CoNiCuAl2 (P3m1), +4.5% shear strain between [0001] and [1-100]; DFT (PBEsol) (remark: without LO-TO splitting); highest Γ-point phonon frequency 414 cm-1
ZrAgGa (P63/mmc); r²SCAN+rVV10; N(E) within ~0.4 eV of EF 0.647 states/eV per atom
TiRhCuGa (F-43m, No. 216), fixed TiRhCuSn cell; r2SCAN meta-GGA; ⟨dNN⟩ 2.711 angstrom; mean distance between the gallium site and the 8 closest atoms 2.711 angstrom
ZrSi₄C₅ (P3m1, No. 156); r2SCAN meta-GGA (remark: without LO-TO splitting); highest Γ-point phonon frequency 902 cm-1
MgSnZn₂Te₄ (I-4, No. 82); PET-OMAD-S (machine-learned potential); C11 48.54 GPa; C12 36.10 GPa; C13 31.77 GPa; C33 41.45 GPa; C44 -16.93 GPa
KNa₂P (Fm-3m, No. 225); r2SCAN meta-GGA; directionally averaged hole effective mass (harmonic mean) 0.428 m_0
Ga₂Se₂Te (I4₁md, No. 109); HSE06 hybrid DFT; volume per atom 29.5 Å³ per atom [lab value: volume 28.26 Å³/atom (diffraction)]
Sc₂S₃ (Immm, No. 71); revPBE0; theoretical E_gap 2.77 eV [lab value: Sc2S3 (Fddd): band gap 2.8 eV]
LiYS₂ (P-3m1, No. 164); r2SCAN meta-GGA; directionally averaged hole effective mass (harmonic mean) 0.581 m_0
SrSnSb₂O₈ (C2/m, No. 12); r²SCAN+D3(BJ)-ATM; formation energy -1.79 eV/atom
AgPbCl3 (Pm); PET-MAD-S 1.6 (machine-learned potential); volume per atom 32.9 Å³ per atom
GaAl₇N₈ (Cmmm, No. 65), (001) plane strained biaxially by -1%; r2SCAN meta-GGA; cell length a 5.685 angstrom; lattice constant b 16.08 angstrom; lattice parameter c 2.879 angstrom; ρ 4.678 g/cm3; ⟨dNN⟩ 1.994 angstrom; distance from aluminum to the closest atom in its first coordination shell 1.980 angstrom